Calculated properties

With PET-OMAD-S (machine-learned potential), we obtain for Sn$_{3}$Se$_{2}$Te (space group Immm) a formation enthalpy of -0.4 eV/atom.
With GGA-PBEsol, we obtain for the (1 1 0) surface plane of B2 nickel monoaluminide (slab thickness = 10.1 Å) an electron work function of 4.8 eV. As measured, it has a work function of 4.81 eV (CsCl structure (B2), (110) face, photoemission low-energy cutoff).
Calculations on the (0 0 1) surface plane of α-aluminum (slab thickness = 22.1 Å) with LDA yield a calculated band gap of 0.0 eV. When bulk Al (Fm-3m) is measured, the band gap is 0 eV (a metal, no gap).
With RPBE, we obtain for the (0 1 0) surface plane of ordered NiGe$_{0.5}$Si$_{0.5}$ (space group Pmc2$_{1}$) (slab thickness = 11.5 Å) a D(E) averaged from about 0.2 eV below to about 0.2 eV above E$_{F}$ of 0.504 states/eV per atom.
Calculations on Bi substituting for Se (next to 1 Hf and 2 Ti) in HfTiS2Se2 (space group Pm) (1 in 8) with PBE+D3(BJ) yield an energy of substitution of 2.1 eV.
With mBJ, we obtain for Nb substituting for Zr in ZrO2 (space group P42/nmc) (1 in 8) a total spin moment per cell of 1 Bohr magnetons and a highest spin magnetic moment among all atomic sites of 0.900 Bohr magnetons.
With GGA-PBE, we obtain for the (11$\bar{2}$0) surface plane of InAlNSb (space group R3m) (slab thickness = 3.9 Å) an average nearest-neighbour interatomic distance of 2.087 angstrom, a slab thickness d between the centres of the outermost atoms of 3.212 angstrom and a smallest interatomic separation of 1.804 angstrom.
Calculations on the (11-20) surface of InAlSb2 (space group R3m) (11.4 Å film) with GGA-PBE yield an average nearest-neighbour interatomic distance of 2.730 angstrom, a slab thickness d between the centres of the outermost atoms of 9.916 angstrom and a smallest interatomic separation of 2.679 angstrom.
With HSE06+D3(BJ), we obtain for a two-dimensional structure of SnSSe (space group P2$_{1}$/m) (2-layer stack) a calculated band gap of 1.5 eV. Measurements on SnSSe (alloy, P-3m1) find a band gap of 1.59 eV (nanostructure, diffuse reflectance).
Calculations on a neutral Zn vacancy in Na2Zn2O3 (space group P21/c) (28-atom cell) with PBEsol+D3(BJ) yield a total spin moment per cell of 1.973 Bohr magnetons and a highest spin magnetic moment among all atomic sites of 0.325 Bohr magnetons.
Calculations on the (100) Mg3 S1 Se1 Te1 surface (space group Imm2, #44) (film 6.4 angstroms in thickness) with PET-MAD-S 1.6 (machine-learned potential) yield a surface energy σ of 0.5 J/m2.
With r2SCAN+SOC, we obtain for the (110) surface of IrPtGeSi (space group Pmc21) (9.3 Å film) a calculated band gap of 0.0 eV.
Calculations on a (110) thin film of magnesium oxide (thickness: approx. 7 Å) with HSE06@PBE yield a calculated direct band gap of 3.506 eV.
With r²SCAN, we obtain for a neutral Sc vacancy in ScCd3 (space group P63/mmc) (24-atom cell) a mean outward relaxation of the nearest neighbours around the defect of -0.069 angstrom and a largest displacement magnitude among host-lattice atoms of 0.097 angstrom.
Calculations on Pt$_{3}$AuBi$_{2}$Sn$_{2}$ (space group P3m1) with PET-MAD-S 1.6 (machine-learned potential) yield a K$_{0}$ of 96 GPa.
With rev-vdW-DF2, we obtain for a two-dimensional structure of orthorhombic palladium disulfide (space group Pbca) (3-layer stack) a calculated direct band gap of 1.032 eV.
Calculations on Li$_{3}$NbS$_{4}$ (space group P$\bar{4}$3m) with GGA-PBEsol yield a static k value of 4.
Calculations on the (10$\bar{1}$0) surface plane of B4 zinc oxide (slab thickness = 14.2 Å) with PBE+D3 yield an ionisation energy of 5.8 eV. In experiments on the (10-10) surface of ZnO (P63mc), the ionisation energy is 7.82 eV ((10-10) face).
Calculations on the (11-20) surface of LiGaS2 (space group R3m) (5.4 Å film) with HSE06@PBE yield a calculated direct band gap of 3.476 eV. Experiment gives bulk LiGaS2 (Pna21) a band gap of 3.93 eV (300 K, optical absorption).
With GGA-PBEsol, we obtain for the (11$\bar{2}$0) surface plane of TiGeCSi (space group P3m1) (slab thickness = 7.3 Å) a conduction band minimum below the vacuum level of 4.1 eV.
Calculations on the (11$\bar{2}$0) surface plane of ZrRuN$_{2}$ (space group R$\bar{3}$m) (slab thickness = 6.6 Å) with GGA-PBE yield an electron work function of 4.0 eV.
Calculations on a neutral Be-on-Al antisite in Be4CuAl (space group Cm) (under -4.5% of biaxial strain in the (110) plane, 36-atom cell, from the pure elements) with GGA-PBE yield a defect formation energy of -0.2 eV.
With LDA, we obtain for La$_{2}$YScO$_{6}$ (space group Cm) a calculated band gap of 3.4 eV.
Calculations on TiWAlC (space group P-3m1) with PET-OMat-S (machine-learned potential) yield a C$_{44}$ of 118.2 GPa and a Poisson's ratio (Hill) of 0.221.